1. O3 Sn2 (R-3, rhombohedral), (0001) in-plane biaxial strain of -1.2%: MVS calculated minimum direct band gap 2.858 eV
2. MnCr2S4 (P-1): PET-OMat-S (machine-learned potential) (remark: doubtful) formation energy per atom -0.68 eV per atom
3. Hf1 O4 Si1 (P-42_1m, tetragonal): BLYP calculated minimum direct band gap 3.147 eV
4. C (Fd-3m, cubic), uniaxial ε_[111] = +2.4%, ε⊥ = 0: HSE12s calculated band gap 5.27 eV [lab value: unstrained C (diamond II, Fd-3m): band gap = 5.47 eV]
5. Ag1 In4 Zn3 Zr4 (Imm2, orthorhombic): PET-MAD-S 1.6 (machine-learned potential) average volume per atom 19.7 A^3/atom
6. Ag2 S4 Si1 Sr1 (I222, orthorhombic): PBEsol average electron effective mass 0.26 mₑ
7. Ba2 Cd1 Mg1 Se6 Zn2 (C2/m, monoclinic): PBEsol GH 15.08 GPa, Hill-averaged Young's modulus 39.11 GPa, Poisson's ratio from the Hill-averaged bulk and shear moduli 0.296, longitudinal wave speed cL in a polycrystal 3.040 km s⁻¹, shear sound speed (polycrystalline) 1.636 km s⁻¹
8. Mn1 Te4 Zn3 (P-42m, tetragonal), (110) in-plane biaxial strain of -1.6%: PBEsol average volume per atom 27.8 A^3/atom
9. AlB2-type ZrB2: rev-vdW-DF2 average volume per atom 10.2 A^3/atom [lab value: volume = 10.18 Å³/atom (diffraction)]
10. Hf4Al3 (P6/mmm): PBEsol phonon-induced electrical resistivity parallel to the basal plane at 300 K 31.73 micro-ohm cm, electronic mean free path at T = 300 K 9.399 nm
11. BN (Fmm2), -1% biaxial strain in the (010) plane: non-SCC DFTB+LJ (tight binding) calculated band gap 3.74 eV [lab value: unstrained BN (hexagonal, P63/mmc): band gap = 6.0 eV]
12. Ta2TiV2N5 (P3m1): PBEsol+DMFT highest long-lived on-site d-electron moment in the paramagnetic (PM) phase 0.215 μ_B, maximum short-time (τ = 0) d-shell moment 1.685 μ_B, QP mass enhancement 1.226